Simulation summary

compound, space group, system, theory, remark, resistivity ρ at 300 K [μΩ-cm], measured
VCuAl, I4mm, -, DFT-PBEsol, -, 25.6, -
Ti₃TaAl₂C₂, P3m1, -, DFT-PBEsol, -, 20.3, -
Ru₂PtNi, Cmmm, +2.4% equibiaxial strain in (100), DFT-PBEsol, -, 15.5, -
LaTaNi2Ge2, P-3m1, -, DFT-r2SCAN, -, 69.2, -
CuNbGe, I4/mmm, -, DFT-PBEsol, -, 23.2, -
AgAl₅, P4/mmm, -, DFT-PBEsol, -, 4.8, -
Zr₂WRh, P4/mmm, -, DFT-r2SCAN, -, 20.2, -
CaZn₃Ga, I4mm, -, DFT-PBEsol, -, 12.2, -
V₅TaIr₂, P4̄m2, -, DFT-PBEsol, -, 27.2, -
Ta₂WTi, Fm3̄m, -, DFT-PBEsol, -, 18.4, -
Nb₃CN₂, Cm, -, DFT-PBEsol, -, 20.1, -
Ta₂Ru, I4/mmm, -, DFT-PBEsol, -, 51.7, -
D03 Ta₃W, -, -, DFT-r2SCAN, -, 10.2, -
Nb₄B₂SnSb, P6̄m2, lattice parameters set to Nb₄B₂SnAs values, DFT-r2SCAN, -, 19.6, -
AgAl₇, Cmmm, lattice parameters set to CuAl₇ values, DFT-r2SCAN, -, 5.1, -
YSc3C2Te2, P3m1, -, DFT-PBEsol, -, 47.1, -
TaRh₂Ni, P4/mmm, -, DFT-r2SCAN, -, 20.4, -
ZrTiMoPd, F4̄3m, -, DFT-PBEsol, -, 12.3, -
ScS, P-6m2, on the lattice of ScSe, DFT-PBEsol, doubtful, 85.0, unstrained ScS (Fm-3m): resistivity = 20 μΩ cm (300 K)
HfNbMo₂, Pm, lattice parameters set to TiNbMo₂ values, DFT-PBEsol, -, 11.9, -
ScNiSn, F-43m, -, DFT-r2SCAN, -, 38.8, -
Si₂CGe, P3m1, "biaxially strained by +2.4% in the (0001) plane, cell otherwise fixed", DFT-r2SCAN, doubtful, 102.0, -
IrRhZnGa, F4̄3m, -, DFT-PBEsol, -, 3.1, -
Mg2AuAg, I-4m2, -, DFT-PBEsol, -, 5.2, -
Y₅Mg, P6̄m2, -, DFT-PBEsol, doubtful, 190.3, -
RuMo₂Al, Ama2, -, DFT-r2SCAN, -, 30.8, -
BaAuZn₂, R3m, lattice parameters set to BaCuZn₂ values, DFT-PBEsol, -, 30.0, -
Y₂PtCu, P4/mmm, -, DFT-r2SCAN, -, 19.7, -
Zr3Ti3Zn2Si, P-62m, -, DFT-PBEsol, doubtful, 129.3, -
ordered Sr₀.₅Ca₁.₅Ga, P4mm, -, DFT-r2SCAN, -, 32.9, -
Cu₃Ge, Pm3̄m, -, DFT-r2SCAN, -, 5.8, -
Nb₃In, P4/mmm, -, DFT-r2SCAN, -, 29.4, -